Calculated properties

Within PBEsol, Pb2CdSnTe4 (P4mm) (-0.8% biaxial strain in the (110) plane) (remark: without LO-TO splitting) is found to have a maximum zone-center phonon frequency (no LO-TO splitting) of 123 cm-1.
Within PBEsol+D3(BJ), titanium(II) selenide (TiSe) (P63/mmc, No. 194) (ε_[0001] = -0.5%, uniaxial) is found to have a lowest optical-branch frequency at the BZ center (negative for an imaginary mode) of 186.2 cm-1.
Within WC, ZrTaV2Ge2 (P4mm) (remark: doubtful: it includes the strain energy of another functional's geometry) is found to have a heat of formation of -0.57 eV/atom.
Within rVV10, AgAuBr2Cl2 (P-1, No. 2) (remark: without LO-TO splitting) is found to have a maximum zone-center phonon frequency (no LO-TO splitting) of 308 cm-1.
Within r2SCAN, Al2Ga2Sb3P (Cmm2, No. 35) is found to have an electron effective mass m* of 0.15 m₀.
BaAuInGe2 (I4mm, No. 107) (same cell size and shape as BaAuAlGe2) was studied in r2SCAN, where its out-of-plane (c-axis) ρλ product equals 25.45 10⁻¹⁶ Ω m².
Cd2ZnO3 (Cc, No. 9) was studied in r2SCAN, where its mass density equals 6.412 g cm⁻³, its average nearest-neighbor distance equals 2.043 angstrom, its unit cell dimension a equals 5.964 angstrom, its b lattice parameter equals 10.46 angstrom, its c lattice constant equals 5.914 angstrom and its conventional unit-cell parameter β equals 108.3 °.
Within PBEsol, Hf2Zr3TiN6 (P-62m) is found to have a C33 of 559.6 GPa, a C44 of 123.7 GPa, a Poisson's ratio (Hill) of 0.252, a polycrystalline longitudinal sound velocity of 7.186 km s⁻¹, a vt (polycrystal) of 4.139 km s⁻¹ and a θD from the mean sound velocity of 610.2 K.
Ti2SSe3 (C2/m, No. 12) was studied in rVV10, where its density of states within about 0.4 eV of the Fermi energy equals 0.371 states/eV per atom.
CsClF6 (R-3m, No. 166) (ε_[11-20] = +2%, uniaxial) was studied in HISS, where its calculated minimum direct energy gap equals 5.298 eV, its elastic strain energy equals 0.208 meV per atom and its applied uniaxial stress (σ > 0 for tension) equals 0.169 GPa.
Within HSE06, BaNiIn (P-6m2) is found to have a density of states within about 0.2 eV of the Fermi energy of 0.726 states/eV per atom and a Fermi-surface average of vF of 4.495 10⁵ m/s.
Within r2SCAN, Hg4S3Se (Pmn21) (remark: without LO-TO splitting) is found to have a maximum zone-center phonon frequency (no LO-TO splitting) of 272 cm-1.
CdZn3S3Se (P3m1, No. 156) was studied in PBEsol, where its static εr equals 9.6.
Ba2MgIn3 (Cm) (at 1.5 GPa) was studied in PBEsol, where its density of states within about 0.2 eV of the Fermi energy equals 0.582 states/eV per atom.
In experiments on LuTaO4 (P2/c), a = 5.237, b = 5.424, c = 5.058 Å (M'-type fergusonite, P2/a, ceramic, P2/a setting, powder XRD, on the paper's own axes). In experiments on LuTaO4 (phase not stated), the density is 9.75 g/cm³. M'-LuTaO4 (P2/c) was studied in PBEsol, where its mass density equals 9.901 g cm⁻³, its average nearest-neighbor distance equals 1.966 angstrom, its unit cell dimension a equals 5.046 angstrom, its b lattice parameter equals 5.379 angstrom, its c lattice constant equals 5.221 angstrom and its conventional unit-cell parameter β equals 96.33 °.
PtNi3Ge2Si2 (Amm2, No. 38) was studied in LDA (remark: doubtful: it includes the strain energy of another functional's geometry), where its heat of formation equals -0.36 eV/atom.
MgCd2SeSTe (Cm) (+1% biaxial strain in the (001) plane) was studied in r2SCAN, where its lowest optical-branch frequency at the BZ center (negative for an imaginary mode) equals 48.07 cm-1.
hcp iridium was studied in MEAM (force field), where its lowest optical-branch frequency at the BZ center (negative for an imaginary mode) equals 144.3 cm-1.
Within HSEsol, CrIr5 (Cmmm) is found to have a volume per atom of 13.6 Å^3/atom.
LiIn2AsS2 (I-4m2) was studied in r2SCAN, where its orientationally averaged effective hole mass (harmonic average) equals 0.341 m₀.
CoAlGe (P4/nmm, No. 129) was studied in r2SCAN, where its magnetization M equals 0.19 μB/atom.
MgZnZr2Bi2 (Imma, No. 74) was studied in optB86b-vdW, where its calculated band gap Eg equals 0.00 eV.
Within HSE06, Ba2ScBiO6 (R-3, No. 148) (remark: doubtful) is found to have a calculated band gap Eg of 3.66 eV.
Within MACE-MPA-0+D3(BJ) (machine-learned potential), Cu2CdGeTe4 (I-42m, No. 121) (at p = 1 GPa) (remark: without LO-TO splitting) is found to have a maximum zone-center phonon frequency (no LO-TO splitting) of 221 cm-1.